Simulation summary

formula & space group & system & method & remark & average volume per atom [A^3/atom] & measured \\
\hline
La2NiO4 & I4/mmm & - & PET-OMat-S (machine-learned potential) & - & 13.7 & volume 13.52 Å³/atom (diffraction) \\
cubic C$_2$N$_4$Si & Pn$\bar{3}$m & +1% isotropic strain within the (001) plane & r2SCAN & - & 20.9 & - \\
tetragonal Ge$_2$NbSc$_2$Ti & P$\bar{4}$m2 & -1.5% isotropic strain within the (001) plane & r2SCAN & - & 18.4 & - \\
IrCuHgGa & I-4m2 & - & PET-MAD-S 1.6 (machine-learned potential) & doubtful: it relaxed to a cell whose proportions differ from the given one's by over 8% & 15.2 & - \\
monoclinic Pt$_3$S$_3$Se$_2$Te & Cm & +0.8% isotropic strain within the (001) plane & PET-OMat-S (machine-learned potential) & doubtful: it relaxed to a cell whose proportions differ from the given one's by over 8% & 22.9 & - \\
Y2Pt2In & P4/mbm & -1.5% biaxial strain in the (001) plane & HSE06 & - & 21.7 & - \\
U2Fe3Al & P63/mmc & - & r2SCAN & doubtful & 15.5 & - \\
trigonal PbS$_7$SeZn$_7$ & P3m1 & - & PBEsol+D3(BJ) & - & 20.2 & - \\
CdZrSi2O7 & C2 & - & MACE-MPA-0 (machine-learned potential) & - & 12.8 & - \\
tetragonal KLaO$_6$Sn$_2$ & I$\bar{4}$2m & +2% isotropic strain within the (001) plane & PBEsol & - & 13.6 & - \\
ScCoBC & Pmc21 & - & PBEsol & - & 10.7 & - \\
cubic AlCu$_2$Nb & Fm$\bar{3}$m & - & LDA & - & 13.4 & - \\
C6H8N2O2 & P21/c & +1.2% biaxial strain in the (001) plane & HSE06+D3(BJ) & - & 8.8 & unstrained C6H8N2O2 (P21/c): volume 9.13 Å³/atom (100 K, diffraction) \\
orthorhombic Ag$_5$La$_4$Zn & Amm2 & - & PET-MAD-S 1.6 (machine-learned potential) & - & 25.8 & - \\
monoclinic Al$_2$As$_4$Ra$_2$Sr & C2/m & - & N12 & - & 28.3 & - \\
monoclinic Mo$_7$W$_5$ & P2/m & - & PBEsol & - & 15.5 & - \\